Calculated properties

Calculations on RhCu (Pm-3m, No. 221) with DFT (r2SCAN) yield a density of states within about 0.2 eV of the Fermi level of 0.758 states/eV per atom, a mean Fermi velocity of 4.456 10⁵ m/s, a spin polarisation near the Fermi level of -65.71 % and a largest spin moment on one atom of 1.010 μB.

With PBE+D3(BJ), we obtain for MoReS4 (Cm) a density of states within about 0.2 eV of the Fermi level of 0.445 states/eV per atom.

With TPSS, we obtain for hcp Ru (P63/mmc) a density of states within about 0.2 eV of the Fermi level of 0.767 states/eV per atom and a mean Fermi velocity of 7.032 10⁵ m/s.

With DFT (LDA), we obtain for RuPdNi₂Ge₄ (Pm, No. 6) (+2.25% (100) biaxial strain, out-of-plane dimension fixed) a density of states within about 0.2 eV of the Fermi level of 0.432 states/eV per atom.

With DFT-PBE, we obtain for AgCrF3 (I4/mcm) (spins ferromagnetic) a density of states within about 0.2 eV of the Fermi level of 0.277 states/eV per atom, a spin polarisation near the Fermi level of 78.00 % and a largest spin moment on one atom of 3.169 μB.

With DFT-PBE, we obtain for NiAu (R-3m, No. 166) a density of states within about 0.2 eV of the Fermi level of 1.270 states/eV per atom, a mean Fermi velocity of 2.890 10⁵ m/s, a spin polarisation near the Fermi level of -66.89 % and a largest spin moment on one atom of 0.442 μB.

Calculations on InPS₂ (P-6m2, No. 187) with DFT-PBE yield a density of states within about 0.2 eV of the Fermi level of 0.304 states/eV per atom and a mean Fermi velocity of 6.801 10⁵ m/s.

Calculations on Ni₂Cu₅ (R-3m, No. 166) (+2.4% (0001) biaxial strain, out-of-plane dimension fixed) with DFT-PBEsol yield a density of states within about 0.2 eV of the Fermi level of 0.561 states/eV per atom.

With DFT-PBEsol, we obtain for YB₆ (Pm-3m, No. 221) a density of states within about 0.2 eV of the Fermi level of 0.123 states/eV per atom.

Calculations on MnP-type IrSi (Pnma, No. 62) with DFT (r2SCAN) yield a density of states within about 0.2 eV of the Fermi level of 0.359 states/eV per atom.

Calculations on ZrTe₂ (P-3m1, No. 164) (+1.5% (0001) biaxial strain, out-of-plane dimension fixed) with LDA (VWN) yield a density of states within about 0.2 eV of the Fermi level of 0.330 states/eV per atom and a mean Fermi velocity of 4.941 10⁵ m/s.

With PBE+D3(BJ), we obtain for As2OTe2 (P4/nmm) (remark: doubtful) a density of states within about 0.2 eV of the Fermi level of 0.149 states/eV per atom.

Calculations on YbTe (Fm-3m) with DFT-PBE (remark: 4f levels left out) yield a density of states within about 0.2 eV of the Fermi level of 0.688 states/eV per atom and a mean Fermi velocity of 1.215 10⁵ m/s.

Calculations on MoVSe4 (P-6m2) (on the lattice of MoVS4) with rev-vdW-DF2 yield a density of states within about 0.2 eV of the Fermi level of 0.474 states/eV per atom, a spin polarisation near the Fermi level of -8.30 % and a largest spin moment on one atom of 0.285 μB.

Experiment gives TiN (Fm-3m) a shear modulus of 173 GPa (Brillouin scattering), a Young's modulus of 440 GPa, a C11 of 625 GPa (cubic) and a C12 of 171 GPa (cubic). Calculations on rock-salt TiN (Fm-3m) with RPBE yield a density of states within about 0.2 eV of the Fermi level of 0.439 states/eV per atom, a mean Fermi velocity of 6.843 10⁵ m/s, a shear modulus (Hill average) of 177.8 GPa, a Young's modulus (Hill average) of 434.9 GPa, an elastic constant C11 of 541.8 GPa and an elastic constant C12 of 121.9 GPa.

With DFT (r2SCAN), we obtain for Ru₃Ge₂ (P-6m2, No. 187) (remark: doubtful: the average over energy may be far from the value at the Fermi level itself, and can even change the other way) a density of states within about 0.2 eV of the Fermi level of 1.098 states/eV per atom.

Calculations on CaAu5 (F-43m) (-1% biaxial strain in the (111) plane) with DFT-PBEsol yield a density of states within about 0.2 eV of the Fermi level of 0.318 states/eV per atom, an energy relative to the unstrained cell of 2.594 meV/atom and a mean in-plane stress, positive in tension of -2.165 GPa.

With DFT (r2SCAN), we obtain for InFeO₃ (Pm-3m, No. 221) a density of states within about 0.2 eV of the Fermi level of 0.436 states/eV per atom, a spin polarisation near the Fermi level of -28.92 % and a largest spin moment on one atom of 3.203 μB.

With DFT (r2SCAN), we obtain for Y₂MnCoO₆ (P-6m2, No. 187) (remark: not the ground state) a density of states within about 0.2 eV of the Fermi level of 0.369 states/eV per atom, a spin polarisation near the Fermi level of -86.25 % and a largest spin moment on one atom of 3.170 μB.

With r2SCAN+rVV10, we obtain for VTe₂ (P-3m1, No. 164) (remark: doubtful) a density of states within about 0.2 eV of the Fermi level of 0.580 states/eV per atom and a spin polarisation near the Fermi level of 72.62 %.

With LAK, we obtain for Sc₂WN₂O₂ (P-6m2, No. 187) a density of states within about 0.2 eV of the Fermi level of 0.327 states/eV per atom.

Calculations on HfTlAlBi₂ (P-4m2, No. 115) ((100)-plane biaxial strain: -2.4%) with DFT-PBEsol yield a density of states within about 0.2 eV of the Fermi level of 0.682 states/eV per atom, an energy relative to the unstrained cell of 7.409 meV/atom and a mean in-plane stress, positive in tension of -1.651 GPa.

With DFT (LDA), we obtain for Bi4S3Te3 (Immm) (at 2 GPa) a density of states within about 0.2 eV of the Fermi level of 0.628 states/eV per atom.

With DFT-PBE, we obtain for PbSrFeBiO₆ (F-43m, No. 216) (remark: not the ground state; doubtful) a density of states within about 0.2 eV of the Fermi level of 0.115 states/eV per atom and a spin polarisation near the Fermi level of -78.51 %.

Calculations on Na₃SbAs₂Cl₂ (Fmm2, No. 42) (pressurized to 3 GPa) with SCAN (remark: doubtful) yield a density of states within about 0.2 eV of the Fermi level of 0.297 states/eV per atom.

With r2SCAN+D3(BJ), we obtain for GaAlP₂N₄ (Pmm2, No. 25) a density of states within about 0.2 eV of the Fermi level of 0.119 states/eV per atom.

With DFT-PBE, we obtain for AuSn₈Sb (C222, No. 21) a density of states within about 0.2 eV of the Fermi level of 0.498 states/eV per atom.

With DFT (r2SCAN), we obtain for TaW₆Mo (P2/m, No. 10) ((001)-plane biaxial strain: -1%) a density of states within about 0.2 eV of the Fermi level of 0.381 states/eV per atom.

Calculations on Ni₂GaAl₂ (P3m1, No. 156) (+3% shear, axes [11-20] and [0001]) with DFT-PBEsol yield a density of states within about 0.2 eV of the Fermi level of 0.268 states/eV per atom, an energy relative to the unstrained cell of 2.914 meV/atom and a shear stress of 2.424 GPa.

Calculations on LaCu₄Ni (Cmmm, No. 65) ((001)-plane biaxial strain: -1%) with DFT-PBEsol yield a density of states within about 0.2 eV of the Fermi level of 0.538 states/eV per atom, an energy relative to the unstrained cell of 1.996 meV/atom and a mean in-plane stress, positive in tension of -2.068 GPa.

With DFT-PBEsol, we obtain for MnFePtNi₅ (Pmmm, No. 47) a density of states within about 0.2 eV of the Fermi level of 0.740 states/eV per atom, a spin polarisation near the Fermi level of -34.39 % and a largest spin moment on one atom of 3.299 μB.

Experiment gives Ca2N (R-3m) a plasma energy of 2.78 eV (Drude-Lorentz fit to reflectivity). With DFT-PBEsol, we obtain for Ca₂N (R-3m, No. 166) a density of states within about 0.2 eV of the Fermi level of 0.300 states/eV per atom, a mean Fermi velocity of 4.590 10⁵ m/s, a Drude plasma energy (mean over directions) of 2.744 eV, a Drude plasma energy (in the basal plane) of 3.299 eV, a Drude plasma energy (along c) of 0.904 eV and a resistivity times mean free path, ρλ (mean over directions) of 32.48 10⁻¹⁶ Ω m².